Computed values

* MoS₃TeW, ultrathin sheet, under an in-plane biaxial strain of +1.6%: r²SCAN (remark: doubtful) electron affinity (EA) 4.79 eV
* ordered Ge₀.₁₂₅Si₀.₈₇₅ (space group Cm), biaxially strained by +1.6% in the (010) plane: r²SCAN hole effective mass (harmonic mean over directions) 0.207 m_e, E_strained − E_unstrained 6.831 meV atom⁻¹, average in-plane stress (tensile positive) 3.323 GPa
* Co₈NbTa₂W (space group P4̄m2): SevenNet-0 (machine-learned potential) compression modulus 221 GPa
* Ag₃Al₂La (space group P6/mmm): r²SCAN DOS near EF (about ±0.2 eV) 0.488 states/eV per atom
* K2NaGeOF5 (space group I4mm), +1.5% biaxial strain in the (110) plane: r²SCAN hole effective mass (harmonic mean over directions) 2.753 m_e, E_strained − E_unstrained 1.338 meV atom⁻¹, average in-plane stress (tensile positive) 1.384 GPa
* As₄Ga₃N₄Sb₅ (space group R3m): PET-MAD-S 1.6 (machine-learned potential) (remark: without LO-TO splitting) maximum zone-center phonon frequency (no LO-TO splitting) 564 cm⁻¹
* Ag₂F₄Zn (space group I4/mmm): DD-PBE0 calculated minimum vertical band gap 4.730 eV
* X2-scandium monosilicate (space group C2/c), biaxially strained by +0.75% in the (001) plane: GGA-PBEsol atomic volume 11.7 Å³/atom
* Au₇Co (space group Fm3̄m): SevenNet-l3i5 (machine-learned potential) (remark: not the ground state; without LO-TO splitting) maximum zone-center phonon frequency (no LO-TO splitting) 152 cm⁻¹
* Zr4Pt2NiPd (space group Pm), +0.8% biaxial strain in the (001) plane: r²SCAN atomic volume 18.6 Å³/atom
* Rh2CoAl3 (space group P4/mmm): HSE magnetic moment 0.12 μB per atom
* AgAsLiMnTe₄ (space group I4̄): PET-OMat-S (machine-learned potential) E_f -0.20 eV per atom
* Ca₃LaSe₄ (space group Cmmm), -1.5% axial strain in the [010] direction: GGA-PBEsol DOS near EF (about ±0.2 eV) 0.259 states/eV per atom, E_strained − E_unstrained 2.682 meV atom⁻¹, uniaxial stress (tension positive) -2.140 GPa
* Cu₂SnZr (space group P6₃/mmc), -3.6% biaxial (0001) strain at constant perpendicular cell length: r²SCAN DOS near EF (about ±0.2 eV) 0.150 states/eV per atom, E_strained − E_unstrained 52.12 meV atom⁻¹, average in-plane stress (tensile positive) -14.72 GPa
* Cr₂S₆Ti (space group C2/m), +1.5% axial strain in the [010] direction: rVV10 longest S bond length in the first coordination shell 2.434 Å, mean transverse normal strain -0.427 %
* C₆H₁₈B₃Cl₆N₃Ge₃ (space group R3c), with the lattice vectors of C₆H₁₈B₃Cl₆N₃Si₃: r²SCAN+D3(BJ) C33 19.81 GPa, C44 5.28 GPa, Poisson's ratio νH in the Hill approximation 0.280
* MgGeO₃ (magnesium metagermanate) (space group P2₁/m), at 2 GPa: PET-MAD-S 1.6+D3(BJ) (machine-learned potential) atomic volume 11.5 Å³/atom [observed: MgGeO3 (C2/c) at ambient pressure: volume = 10.88 Å³/atom (293 K, diffraction)]
* Ag2SiTe3 (space group Imm2), +0.75% uniaxial strain along [100]: GGA-PBEsol atomic volume 29.5 Å³/atom
* Rh3IrAl4 (space group P4/mmm), at 2.5 GPa: r²SCAN atomic volume 13.1 Å³/atom
* Cu₄Zn₃ (space group Immm), at 7.5 GPa: HSE DOS near EF (about ±0.2 eV) 0.226 states/eV per atom
* HfIr₄TiZn₂ (space group I4̄m2), biaxially strained by -0.8% in the (001) plane: GAM DOS near EF (about ±0.4 eV) 0.363 states/eV per atom
* AlCuO₈W₂ (space group P3̄m1): GGA-PBEsol real refractive index (193 nm) 2.320, optical constant k at λ = 193 nm 0.776, directionally averaged long-wavelength refractive index 2.105
* In₃Pu (space group Pm3̄m): r²SCAN (remark: doubtful: the result may have an error that comes from the set-up or the analysis) maximum local spin moment 5.433 μ_B
* CaMgRb₂Sb₂ (space group P4̄m2), +0.5% axial strain in the [001] direction: GW (G0W0 from PBEsol) calculated minimum vertical band gap 1.855 eV